{"formula": "sodium lithium gallium telluride NaLiGa2Te4", "sg": "I-4", "xc": "DFT-PBEsol", "mean atomic volume [A^3/atom]": 31.6}
{"formula": "Cu2SeTe", "sg": "P-6m2", "xc": "optB88-vdW", "mean atomic volume [A^3/atom]": 19.2}
{"formula": "chromium nickel telluride CrNiTe2", "sg": "P-3m1", "xc": "DFT-PBEsol", "mean atomic volume [A^3/atom]": 18.8}
{"formula": "NaLaHf2O6", "sg": "I-42m", "xc": "DFT-PBEsol", "mean atomic volume [A^3/atom]": 13.1}
{"formula": "MgAl2CGe", "sg": "P3m1", "case": "under 4.5 GPa", "xc": "DFT-PBE", "mean atomic volume [A^3/atom]": 14.9}
{"formula": "LuYAl2O6", "sg": "Pmma", "case": "Pmma order with 67% unlike pairs", "xc": "SevenNet-l3i5 (machine-learned potential)", "mean atomic volume [A^3/atom]": 10.3}
{"formula": "scandium indium gallium nitride Sc2InGaN4", "sg": "Cmmm", "xc": "DFT (LDA)", "mean atomic volume [A^3/atom]": 10.9}
{"formula": "TaSiCSn", "sg": "Pmm2", "case": "under 7.5 GPa", "xc": "DFT (r2SCAN)", "mean atomic volume [A^3/atom]": 16.0}
{"formula": "Ru-Mn-Ga compound RuMnGa2", "sg": "P4/mmm", "case": "under 6 GPa", "xc": "DFT (LDA)", "mean atomic volume [A^3/atom]": 12.3}
{"formula": "CuBiS2", "sg": "P3m1", "case": "at 2 GPa", "xc": "PET-MAD-S 1.6 (machine-learned potential)", "mean atomic volume [A^3/atom]": 22.6, "expt.": "CuBiS2 (Pnma) at ambient pressure: volume 21.85 Å³/atom (diffraction)"}
{"formula": "Ge2Sb2Te5", "sg": "Cm", "case": "+1% equibiaxial strain in (001)", "xc": "SevenNet-l3i5 (machine-learned potential)", "mean atomic volume [A^3/atom]": 32.7}
{"formula": "strontium aluminum tin oxide SrAl2SnO6", "sg": "R32", "xc": "SevenNet-0 (machine-learned potential)", "mean atomic volume [A^3/atom]": 10.7}
{"formula": "silver indium vanadium fluoride Ag2InVF7", "sg": "Imma", "xc": "PBE+U", "mean atomic volume [A^3/atom]": 15.6}
{"formula": "yttrium lithium silicide YLiSi", "sg": "P-62m", "xc": "DFT-PBEsol", "mean atomic volume [A^3/atom]": 19.5}
{"formula": "GeSi9C4", "sg": "Cm", "case": "+1.5% equibiaxial strain in (100)", "xc": "DFT (r2SCAN)", "mean atomic volume [A^3/atom]": 14.5}
{"formula": "B1 LiCl", "case": "+2.4% equibiaxial strain in (110)", "xc": "rSCAN", "mean atomic volume [A^3/atom]": 17.3, "expt.": "unstrained LiCl (Fm-3m): volume 17.00 Å³/atom (diffraction)"}
{"formula": "shandite Ni3Sn2S2", "case": "+1% equibiaxial strain in (10-10)", "xc": "PET-OMat-S (machine-learned potential)", "mean atomic volume [A^3/atom]": 16.8, "expt.": "unstrained Ni3Sn2S2 (R-3m): volume 16.25 Å³/atom (diffraction)"}
{"formula": "lithium carbide LiC", "sg": "Immm", "case": "+3% equibiaxial strain in (001)", "xc": "PBE+D3(BJ)", "mean atomic volume [A^3/atom]": 11.9, "expt.": "unstrained LiC (Immm): volume 11.99 Å³/atom (diffraction)"}
{"formula": "hexagonal Na3Bi", "sg": "P63/mmc", "xc": "LAK", "mean atomic volume [A^3/atom]": 31.6}
{"formula": "TaWSi4", "sg": "Cmmm", "xc": "DFT (r2SCAN)", "mean atomic volume [A^3/atom]": 13.9}
{"formula": "Pb2MgSeTe2", "sg": "P3m1", "case": "under 3 GPa", "xc": "PET-OMAD-S (machine-learned potential)", "mean atomic volume [A^3/atom]": 27.4}
{"formula": "Ga2PAs", "sg": "P3m1", "xc": "DFT-PBE", "mean atomic volume [A^3/atom]": 22.2}
{"formula": "Ti-Mo-Co compound Ti3Mo3Co7", "sg": "R3m", "xc": "r2SCAN+rVV10", "mean atomic volume [A^3/atom]": 12.4}
{"formula": "Mn", "sg": "Im-3m", "xc": "DFT (r2SCAN)", "remark": "not the ground state", "mean atomic volume [A^3/atom]": 10.7, "expt.": "Mn (I-43m): volume 12.21 Å³/atom (298 K, diffraction)"}